Calculated properties

Compound, Space group, experiment, Theory, Volume [Å³/atom]
KSrBiTeO6, "P-1, no. 2", -, DFT (r2SCAN), 14.7
CeHfTaO6, "P312, no. 149", -, hybrid DFT (HSE06), 14.1
K2Be2Si3O9, P21/c, -, DFT (r2SCAN), 12.8
Hf2CH2, "P-3m1, no. 164", -, DFT (r2SCAN), 10.2
B2O3, Pbcn, B2O3 (P3121): volume 9.05 Å³/atom (diffraction), HSEsol, 7.4
Au7InGa3Rh3O14, "P-3, no. 147", -, DFT (r2SCAN), 12.7
Rb2NiF5, P4/mmm, -, r2SCAN+U, 18.0
vanadium pentoxide (V2O5), "Pmmn, no. 59", "volume 12.80 Å³/atom (292 K, diffraction)", hybrid DFT (HSE06), 13.8
ZnAl2GeSb4, I-42m, -, r2SCAN+rVV10, 28.7
SrNb2V2O11, "Cc, no. 9", -, DFT (r2SCAN), 14.7
K6Mg3As4S13, R3c, -, hybrid DFT (HSE06), 28.4
aluminum arsenide (AlAs), "Pbam, no. 55", AlAs (F-43m): volume 22.67 Å³/atom (diffraction), DFT (r2SCAN), 23.3